{"formula": "tetragonal CdSnO2", "sg": "#129", "case": "P = 1 GPa", "xc": "PBE+D3(BJ)", "harmonic average of the effective mass of holes over crystal directions [m_0]": 0.768}
{"formula": "rhombohedral Hf3Te4", "sg": "#166", "case": "(0001) biaxial strain, ε = -0.75%", "xc": "rev-vdW-DF2", "density of states within about 0.2 eV of the Fermi energy [states/eV per atom]": 0.796}
{"formula": "monoclinic Ba4TiSnO8", "sg": "#12", "xc": "SevenNet-0 (machine-learned potential)", "frequency of the lowest Γ-point optical mode (negative values denote imaginary frequencies) [1/cm]": -224.8}
{"formula": "cubic TlCaLaMoO6", "sg": "#216", "xc": "DFT-PBE", "atomic volume [Å³ per atom]": 14.5}
{"formula": "cubic LiRhPtBi", "sg": "#216", "xc": "PET-OMAD-S (machine-learned potential)", "atomic volume [Å³ per atom]": 16.1}
{"formula": "GeSiC2", "sg": "P3m1", "xc": "DFT (LDA)", "remark": "without LO-TO splitting", "highest optical phonon frequency at Γ [1/cm]": 809}
{"formula": "TaAlF5", "sg": "Immm", "case": "+4.5% biaxial strain in the (001) plane", "xc": "PBE+D3(BJ)", "atomic volume [Å³ per atom]": 14.6}
{"formula": "Ta3CB2", "sg": "Amm2", "xc": "MACE-MPA-0 (machine-learned potential)", "B0 [GPa]": 215}
{"formula": "orthorhombic HFeSe2", "sg": "#58", "xc": "WC", "density of states within about 0.2 eV of the Fermi energy [states/eV per atom]": 0.567, "spin polarisation of the electronic states near the Fermi level [%]": -29.60, "highest spin moment of any atom [μ_B]": 1.102}
{"formula": "cubic LaLi2In", "sg": "#225", "xc": "PET-OMat-S (machine-learned potential)", "atomic volume [Å³ per atom]": 22.6}
{"formula": "monoclinic Al2GeSiO7", "sg": "#8", "case": "(001) biaxial strain, ε = +1%", "xc": "rigid-ion Morse (force field)", "atomic volume [Å³ per atom]": 10.4}
{"formula": "tetragonal Na4MgTe2Cl2", "sg": "#139", "case": "uniaxially strained by -2.25% along [110]", "xc": "DFT-PBE", "frequency of the lowest Γ-point optical mode (negative values denote imaginary frequencies) [1/cm]": -45.77}
{"formula": "tetragonal BaCa2PbSe", "sg": "#123", "xc": "MACE-MPA-0 (machine-learned potential)", "VRH shear modulus G [GPa]": 13.86, "E_Hill [GPa]": 35.18, "C11 [GPa]": 61.49, "C12 [GPa]": 11.57, "C13 [GPa]": 4.56, "C33 [GPa]": 63.68}
{"formula": "CsCuH2O2", "sg": "C2", "xc": "DFT-PBEsol", "mean distance between the cesium site and the 12 closest atoms [Å]": 3.168}
{"formula": "monoclinic YNbO4 (yttrium niobate)", "sg": "#14", "case": "biaxially strained by +2.4% in the (001) plane, cell otherwise fixed", "observed": "unstrained YNbO4 (monoclinic fergusonite, C2/c): band gap 4.55 eV (powder, UV-vis diffuse reflectance)", "xc": "DFT-r2SCAN", "calculated lowest direct bandgap [eV]": 2.556}
{"formula": "orthorhombic BaPbO2", "sg": "#28", "case": "uniaxially strained by +1% along [100]", "xc": "HSE06@PBE", "calculated lowest direct bandgap [eV]": 2.495}